Computed values

revPBE+D3(BJ) predicts that Cd substituting for Au (2-fold site) in Au2P3 in C2/m (1 in 12) (remark: doubtful: it includes the strain energy of another functional's geometry) has a substitutional energy of 0.60 eV.
GGA-PBEsol gives neutral Asᵢ in lautite (CuAsS) (24-atom supercell) a maximum change in position of a host atom of 1.606 Å.
WC predicts that Ge₂Bi₂Te₅ in Cm, monoclinic (remark: doubtful: the gap is so narrow that the bands may be inverted) has an electron effective mass of 0.15 m_0.
r2SCAN meta-GGA gives ZnAgZr₄ in Cmmm, orthorhombic a DOS near EF (about ±0.4 eV) of 0.817 states/eV per atom.
GGA-PBE gives neutral Cd_Be (site 1 of 2) in Cd₂Be₂S₃Te in P3m1, trigonal (32-atom supercell) an average nearest-neighbor outward relaxation at the defect site of 0.253 Å and a maximum change in position of a host atom of 0.377 Å.
rev-vdW-DF2 gives Nb₂Mo₂S₃Se₂Te₃ in Pm, monoclinic a mean atomic volume of 22.7 Å^3/atom.
DFT-LDA gives YCu₂ in Imma, orthorhombic a DOS near EF (about ±0.4 eV) of 0.632 states/eV per atom.
GGA-PBE gives Sn substituting for Mg in Li2Mg in Cmcm (1 in 12) a lattice parameter a of 4.844 Å, a unit-cell parameter b of 10.27 Å, a unit cell dimension c of 4.875 Å, an average of the 14 shortest interatomic distances from the doping site of 3.099 Å and a relative change in volume per atom of -1.294 %.
DFT-LDA gives Ru substituting for Pd (next to 12 Pd) in PtPd2 in P-3m1 (1 in 16) (remark: doubtful) a DOS near EF (about ±0.4 eV) of 1.565 states/eV per atom.
revPBE+D3(BJ) gives a free-standing 2D crystal of GeAsSe in Pnna, orthorhombic (number of layers: 2) a CBM depth below vacuum of 3.82 eV.
GGA-PBE gives C_N (site 4 of 4) in In₂GaAlN₄ in Pm, monoclinic (1 out of 16) a cell spin magnetic moment of 0.923 μ_B and a maximum local spin moment of 0.208 μ_B.
GGA-PBEsol gives the (100) surface of TaNbP2 in Imm2 (6.6 Å film) a surface energy γ of 2.95 J/m^2.
GGA-PBE predicts that the (110) surface of orthorhombic CrVO4 in Cmcm (13.9 Å film) has a mean distance to the closest neighbouring atom of 1.747 Å, a slab thickness between the outermost nuclei of 12.22 Å and a minimum nearest-neighbour distance of 1.669 Å.
GGA-PBE predicts that SnGe₄Si (010) in Imm2, orthorhombic (slab thickness 8.2 Å, H-passivated) has a theoretical smallest valence-to-conduction band gap at the same k-point of 0.840 eV.
GGA-PBE gives Mg₄STe₃ in P3m1, trigonal a theoretical max. energy gap near EF of 1.848 eV and a theoretical HOMO-LUMO gap of 1.848 eV.
CHGNet 0.3.0+D3(BJ) (machine-learned potential) gives gallium(III) selenide (Ga₂Se₃) in P6₁22, hexagonal a mean atomic volume of 24.1 Å^3/atom. Experiment gives Ga2Se3 (Cc) a volume of 24.56 Å³/atom (diffraction).